Computed values

SrFe2B6 in Immm; r2SCAN meta-GGA; magnetic moment: 0.00 μB/atom
V5Si3 in I4/mcm; r2SCAN meta-GGA (remark: metallic, and in good metals electrons carry most of the heat); bulk over shear modulus: 1.60; longitudinal sound speed: 8.35 km/s; transverse sound speed: 4.88 km/s; mean sound speed: 5.41 km/s; Debye temperature: 688 K; minimum lattice thermal conductivity: 1.8 W/(m K) [experimental value: longitudinal speed of sound = 7.818 km/s (ultrasonic), transverse speed of sound = 4.38 km/s (ultrasonic); V5Si3 (I4/mcm): Debye temperature = 345 K (film, from parallel-resistor fit to resistivity curve, Bloch-Grüneisen resistivity fit)]
FeCo4Al in C2/m; r2SCAN meta-GGA; field gradient Vzz (Fe): 1.33 ×10²¹ V/m²; field gradient's asymmetry (Fe): 0.54; field gradient Vzz (Al): 0.60 ×10²¹ V/m²; field gradient's asymmetry (Al): 0.26; quadrupole coupling size (Al): 2.11 MHz; highest NQR line (Al): 0.625 MHz
BiMn6O8(PO4) in F-43m; r²SCAN+U; density: 5.53 g/cm³
C9H11NO5S in P21; r²SCAN+rVV10; distance to the next valence band: 0.00 eV
Ca2Fe(BO3)2 in P-1; r²SCAN+U; mean spins with what they induce (Fe): 4 μB
Tl2ZnGeS4 in I-42m; r²SCAN+rVV10; computed least direct gap with spin-orbit coupling: 0.75 eV
Co2IrSb6 in P-31m, 121Sb Mössbauer spectrum; r2SCAN meta-GGA; isomer shift against InSb (Sb): -0.52 mm/s; quadrupole coupling (Sb): -11.60 mm/s; field gradient Vzz (Sb): 26.5 ×10²¹ V/m²; field gradient's asymmetry (Sb): 0.25
IrGa in C2/m; r2SCAN meta-GGA; states at Fermi level with spin-orbit coupling: 0.62 per eV per atom
K5MnH8 in Cmmm; r2SCAN meta-GGA; electron density of states mass: 3.0 m_e; effective density of conduction states at 300 K: 1.3e+20 per cm³; distance to the next conduction band of its spin: 0.15 eV; hole density of states mass: 17 m_e; effective density of valence states at 300 K: 1.8e+21 per cm³; distance to the next valence band of its spin: 1.32 eV
Tl3YSc2Te6 in C2/m; r²SCAN+rVV10; nearest neighbours (Sc–Te): 2.95 Å; nearest neighbours (Y–Te): 3.06 Å; nearest neighbours (Tl–Te): 3.37 Å
C16H18N2S2 in P21/c; r²SCAN+rVV10; formation energy: -0.01 eV/atom
La3CuZn2 in P4/mmm; r2SCAN meta-GGA; wavelength (dip in reflectance): 670 nm; reflectance (dip in reflectance): 57 %
Cs2Ac2PaSe6 in C2/m; r²SCAN+rVV10; energy above hull: 43 meV/atom; cohesive energy: 4.89 eV/atom; density: 5.43 g/cm³; formation energy with spin-orbit coupling: -1.955 eV/atom
WCo2Ni in P4/mmm; r2SCAN meta-GGA; formation energy: 0.13 eV/atom
LaSbO2Se in Cmcm, Mössbauer hyperfine parameters of 121Sb; r2SCAN meta-GGA; isomer shift against InSb (Sb): -4.56 mm/s; quadrupole coupling (Sb): 10.31 mm/s; field gradient Vzz (Sb): -23.5 ×10²¹ V/m²; field gradient's asymmetry (Sb): 0.11
CaHf2ZrN4 in Imma; r2SCAN meta-GGA; field gradient Vzz (Ca): 1.05 ×10²¹ V/m²; field gradient's asymmetry (Ca): 0.10; quadrupole coupling size (Ca): 1.03 MHz; highest NQR line (Ca): 0.221 MHz; field gradient Vzz (Zr): 1.40 ×10²¹ V/m²; field gradient's asymmetry (Zr): 0.54
SrScRh4 in F-43m; r2SCAN meta-GGA (remark: metallic, and in good metals electrons carry most of the heat); bulk over shear modulus: 3.20; longitudinal sound speed: 4.97 km/s; transverse sound speed: 2.33 km/s; mean sound speed: 2.63 km/s; Debye temperature: 301 K; minimum lattice thermal conductivity: 0.79 W/(m K)
NaAm(CO3)2 in Pmc21; HSE06 hybrid DFT; computed least direct gap: 3.39 eV
PdAu4 in C2/m; r2SCAN meta-GGA; formation energy: -0.06 eV/atom
Na3Er3ThTe8 in R-3m; r²SCAN+rVV10; volume: 32.7 Å³/atom
Zr2FeRu in P4/mmm; r2SCAN meta-GGA; mean Bader charge (Zr): 1.40 e; mean Bader charge (Fe): -1.21 e; mean Bader charge (Ru): -1.59 e
RhPd6Ag in C2/m; r2SCAN meta-GGA; mean Bader basin volume (Rh): 14.8 Å³; mean Bader basin volume (Pd): 15.2 Å³; mean Bader basin volume (Ag): 14.9 Å³
BaAgAuGeS4 in C2; r²SCAN + spin-orbit coupling; valence spin splitting: 6 meV; valence spin splitting coefficient α: 0.17 eV Å; conduction spin splitting: 3 meV; conduction spin splitting coefficient α: 0.11 eV Å
Sr2PdSn in Amm2; r2SCAN meta-GGA; permittivity at 633 nm (ε1): -3.2; permittivity at 633 nm (ε2): 9.7
Sr6Zn2N in P21/c; r2SCAN meta-GGA; mean Bader basin volume (Sr): 27.7 Å³; mean Bader basin volume (Zn): 64.3 Å³; mean Bader basin volume (N): 22.5 Å³
La2Ni5Ga3 in Ibam; r2SCAN meta-GGA; formation energy: -0.45 eV/atom
LaHPo in P-6m2; r2SCAN meta-GGA; hole mass (in the ab plane): 0.74 m_e; hole mass (along c): 3.7 m_e
AuAsTeO6 in P-31c; r2SCAN meta-GGA; interband ε2 (0.5 eV): 0.50; interband ε2 (0.75 eV): 1.7; interband ε2 (1 eV): 1.9; interband ε2 (1.25 eV): 2.0; interband ε2 (1.5 eV): 1.7; interband ε2 (2 eV): 1.5
CaZrIr2 in P4/mmm; r2SCAN meta-GGA; bulk modulus: 129 GPa
CaSn2GeTe4 in P2/m; r²SCAN+rVV10; electron density of states mass: 0.61 m_e; effective density of conduction states at 300 K: 1.2e+19 per cm³; distance to the next conduction band: 0.00 eV; hole mass: 0.36 m_e; hole density of states mass: 0.34 m_e; effective density of valence states at 300 K: 4.9e+18 per cm³
BaNi2Ir in R-3m; r2SCAN meta-GGA; elastic constant (C11): 247 GPa; elastic constant (C12): 105 GPa; elastic constant (C13): 19.8 GPa; elastic constant (C33): 137 GPa; elastic constant (C44): 8.7 GPa; elastic constant (C14): 1.9 GPa